First-principles data

Fr1 Li3 S2 [P-3m1]
functional: r2SCAN meta-GGA
theoretical band gap: 2.97 eV

Li2 O3 Pt1 [C2/m]
functional: B3LYP
theoretical band gap: 4.04 eV
measured: band gap 2.3 eV (UV-visible reflectance)

B1 Mg3 N3 [P4/mmm], under uniaxial strain of -2.4% in the [001] direction
functional: mBJ
theoretical band gap: 0.87 eV

La6 N1 O1 Sn2 [Fm-3m]
functional: WC
theoretical band gap: 0.00 eV

F1 N1 Zn2 [I41/amd]
functional: M05
theoretical band gap: 2.64 eV
measured: F1 N1 Zn2 (phase not stated): band gap 2.8 eV

Ag2 Hf1 O6 W1 [R-3]
functional: TPSSh
theoretical band gap: 2.38 eV

Cd1 Se1 Te1 Zn1 [P3m1]
functional: PBEsol0+SOC
theoretical band gap: 1.26 eV

Ag1 Au1 In1 [F-43m]
functional: rSCAN
theoretical band gap: 0.00 eV

AgSnGaF6 [P3], -3% biaxial strain in the (0001) plane
functional: r2SCAN meta-GGA
theoretical band gap: 4.01 eV

Zn3Al2S5Se [R3], -1% biaxial strain in the (0001) plane
functional: EV93
theoretical band gap: 3.06 eV

PrMn2SiGe [Cmcm]
functional: PBEsol+DMFT
remark: 4f levels left out
theoretical band gap: 0.00 eV

Ti2Sn3S7Se3 [P3m1], +1.5% uniaxial strain along [11-20], other dimensions held
functional: HSE06+D3(BJ)
theoretical band gap: 0.74 eV